Computed values

- ordered ZrVS$_{3.5}$Se$_{0.5}$ in Cm: EV93 magnetic moment 0.17 μB per atom
- Mn$_3$TaZr$_2$ in P4/mmm, +1.6% uniaxial strain along [001]: r²SCAN magnetic moment 0.91 μB per atom
- PbVF6 in R-3: r²SCAN magnetic moment 0.12 μB per atom
- Ca2RuO4 in Cmce, at 8 GPa: BLYP magnetic moment 0.20 μB per atom
- In$_{12}$Mn in Im-3, at 1 GPa: LDA (VWN) magnetic moment 0.26 μB per atom
- Cu$_2$Pd$_8$Fe in C2/m, -1% biaxial strain in the (001) plane: r²SCAN magnetic moment 0.50 μB per atom
- Heusler SnNi$_2$Lu in Fm-3m, on the lattice of UNi2Sn: PBEsol magnetic moment 0.00 μB per atom
- CrTl$_2$F$_6$ in P-3m1: HSE06 magnetic moment 0.22 μB per atom
- CdFe$_2$Si in P4/mmm: r2SCAN-L magnetic moment 0.74 μB per atom
- CoTaZrSi$_2$ in I-4m2: rSCAN magnetic moment 0.41 μB per atom
- Co$_4$Y$_2$Si$_3$P in P4mm, spins ferromagnetic: HSE06 magnetic moment 0.15 μB per atom
- Co$_5$Ir$_2$Pt$_3$ in P3m1, +2.25% biaxial strain in the (0001) plane: PBEsol magnetic moment 0.96 μB per atom
- perovskite-type Mn$_4$C: PBEsol (remark: doubtful) magnetic moment 0.03 μB per atom
- wolframite WNiO$_4$, spins 90° spiral: HSE06 magnetic moment 0.00 μB per atom
- Sc2MoS in R-3m: WC magnetic moment 0.16 μB per atom
- Ti$_2$PdFe in P4/mmm: PBEsol+SOC magnetic moment 0.10 μB per atom
- VNbI$_6$ in P-31m: LDA magnetic moment 0.35 μB per atom
- Ru$_5$PdGe$_3$ in Amm2, on the lattice of PdPt5Ge3: r²SCAN magnetic moment 0.31 μB per atom
- CoHfF6 in R-3: PBEsol+SOC magnetic moment 0.37 μB per atom
- FeAc$_2$NaS$_6$ in Fm-3m: r2SCAN+rVV10 magnetic moment 0.30 μB per atom
- PbCo$_2$Mn in Fm-3m, +1.5% uniaxial strain along [001]: PBEsol magnetic moment 1.28 μB per atom
- MnTiO$_3$-II: LDA+U magnetic moment 0.00 μB per atom
- MnFePd2Ni4 in P4/mmm, +1% biaxial strain in the (001) plane, other dimensions held: optB88-vdW magnetic moment 1.21 μB per atom
- InCuAl$_2$O$_5$ in P3m1: rev-vdW-DF2 magnetic moment 0.01 μB per atom
- Ni$_4$Fe$_3$ in R3: HSE06 magnetic moment 1.78 μB per atom
- Al$_3$CoCu$_2$ in P4/mmm: PBEsol+SOC magnetic moment 0.06 μB per atom
- Ga$_2$Rh$_4$CrAl in P4/mmm, at 3 GPa: HSE06 magnetic moment 0.00 μB per atom
- AlCo3 in Pm-3m, spins parallel: WC magnetic moment 0.95 μB per atom
- CoPt$_2$Fe in Pmmm: PBEsol+SOC magnetic moment 1.36 μB per atom
- ordered FeSi$_{0.25}$Ge$_{0.75}$ in Cm, spins ferromagnetic: PBEsol magnetic moment 0.60 μB per atom
- FeMn$_4$Hf$_5$ in P4/mmm: HISS (remark: doubtful: it relaxed to a cell whose proportions differ from the given one's by over 8%) magnetic moment 0.97 μB per atom
- Heusler TiCo2Sn in Fm-3m, +3% biaxial strain in the (110) plane, other dimensions held: rSCAN magnetic moment 0.50 μB per atom; vs measured: unstrained TiCo2Sn (Fm-3m): saturation moment per atom 0.49 μB